tungsten sulfoselenide (space group P-6m2), neutral V_S center, 24-atom supercell, elemental reference states | r²SCAN+rVV10 | formation energy: 3.79 eV
CoAu5 (space group P4/mmm), (101) surface, 11.1 Å film | HSE12s | calculated band gap: 0.00 eV
HfWO4(110) surface (space group I4_1md), 9.6 Å thin film | r²SCAN | electron affinity: 4.27 eV
tetragonal Ru2Ge3, Mo_Ge center (5-fold site), Mo doping level: 8.33% | M06-2X | calculated widest gap near the Fermi level: 2.207 eV | calculated gap between filled and empty levels: 2.207 eV | net spin moment of the cell: 2 μB | largest spin moment on one atom: 1.546 μB [experimental value: undoped Ru2Ge3 (tetragonal (high-temperature), P-4c2): band gap 0.34 eV (high-temperature phase, from resistivity, resistivity vs temperature)]
C54 RuAl2, In_Ru center, sublattice concentration 1/8 | optB86b-vdW (remark: doubtful: it includes the strain energy of another functional's geometry) | substitution energy: 4.84 eV
Ca2Cu3ZnGa4 (space group P-4m2) | HSE | density of states within about 0.4 eV of the Fermi level: 0.329 states/eV per atom
Ru2NiCu (space group P4/mmm), neutral Cu_Ru center, simulation box of 36 atoms | HSE | density of states within about 0.4 eV of the Fermi level: 0.742 states/eV per atom
GaAlSeS (space group P3m1), neutral S interstitial, 36-atom cell | r²SCAN+D3(BJ) | largest shift of a host atom: 0.712 Å
LuPb2(100) surface (space group I4/mmm), 9.6 Å thin film | HSE (remark: doubtful: it includes the strain energy of another functional's geometry) | surface energy: 0.76 J/m²
Y5RuCu4(110) surface (space group P4/mmm), 9.6 Å thin film | r²SCAN+SOC (remark: doubtful: it includes the strain energy of another functional's geometry) | surface energy: 1.24 J/m²
BaAg2GaSn (space group P4/nmm), (100) surface, 9.5 Å film | vdW-DF3-opt2 | density of states within about 0.2 eV of the Fermi level: 0.519 states/eV per atom
IrPTe(001) surface (space group P2_1/c), 9.1 Å thin film | r²SCAN | ionization potential: 4.70 eV
NiAuSn2(100) surface (space group Pmmn), 7.7 Å thin film | mTASK | work function: 4.02 eV
Te2SeSO8 (space group Cm) | MS2 (remark: doubtful: it includes the strain energy of another functional's geometry) | energy of mixing from TeSeO4 and TeSO4 in the Ima2 structure: -0.486 meV/atom
HfAt4 (space group P-1), neutral At vacancy (1-fold site), 30-atom cell | rVV10 | net spin moment of the cell: 1 μB | largest spin moment on one atom: 0.291 μB
Sc4RhPd3 (space group P4/mmm), Ni_Pd center (next to 6 Pd and 8 Sc), sublattice concentration 1/12 | r²SCAN+rVV10 | substitution energy: 0.91 eV
Mg2FeTaO6 (space group R3) | PBEsol+U (remark: not the ground state) | largest spin moment on one atom: 4.276 μB
Sr2CaCu2 (space group P4/mbm), Y_Ca center, sublattice concentration 1/6 | r²SCAN+SOC | density of states within about 0.4 eV of the Fermi level: 0.650 states/eV per atom
Hf5SSe9 (space group Cm) | rev-vdW-DF2 | formation energy: -1.38 eV per atom
Pb5Se3Te2 (space group Immm), (010) surface, 12.5 Å film | HSE | surface energy: 0.11 J/m²
In6As5Sb (space group P-1) | HSEsol | density of states within about 0.4 eV of the Fermi level: 0.407 states/eV per atom
SmTlS2 (space group R-3m) | HSE12 | calculated band gap: 0.00 eV
ZnSb2Te (space group R3m), neutral H_i center, 28-atom supercell, elemental reference states | LDA (remark: doubtful: it includes the strain energy of another functional's geometry) | formation energy: 0.89 eV
Pd6CuSn2 (space group P42/mnm), In substituting for Pd (13-fold site), 1 in 24 | GGA-PBEsol | density of states within about 0.4 eV of the Fermi level: 0.413 states/eV per atom
ordered W0.25Mo0.75Se0.75Te1.25 (space group P1), neutral V_Te center (site 5 of 5), 24-atom supercell, elemental reference states | PET-MAD-S 1.6 (machine-learned potential) (remark: doubtful: it includes the strain energy of another functional's geometry) | formation energy: 2.29 eV
BeZn2Se2Te(11-20) surface (space group P3m1), 9.9 Å thin film | HSE | calculated smallest direct gap: 2.863 eV
K2CuNiF6 (space group I4/mmm), Sr substituting for K, 1 in 6 | GGA-PBEsol | net spin moment of the cell: 4 μB | largest spin moment on one atom: 1.459 μB
NbCoGe(010) surface (space group Pnma), 3.7 Å thin film | GGA-PBEsol | work function: 4.62 eV
ordered ScPd4ZnIn1.5Ga0.5 (space group Immm) | GGA-PBEsol | volume: 15.9 Å³ per atom
Sr2Pt4CuAl3 (space group P-4m2), Ni substituting for Cu, 1 in 4 | r²SCAN | lattice constant a: 4.333 Å | lattice constant c: 10.27 Å | mean distance from the doped site to its 4 nearest neighbours: 2.540 Å | change in volume per atom: -0.295 %
Rh3Zn (space group R-3m), Au_Zn center (site 2 of 2), sublattice concentration 1/9 | r²SCAN+SOC (remark: doubtful: it includes the strain energy of another functional's geometry) | substitution energy: 1.33 eV
Sr3Cr2O8 (space group C2) | LDA | net magnetic moment: 0.15 μB per atom [experimental value: Sr3Cr2O8 (monoclinic, orbitally ordered, C2/c): saturation moment per atom 0.1515 μB (single crystal, in a saturating field, 1.5 K, pulsed high-field magnetisation)]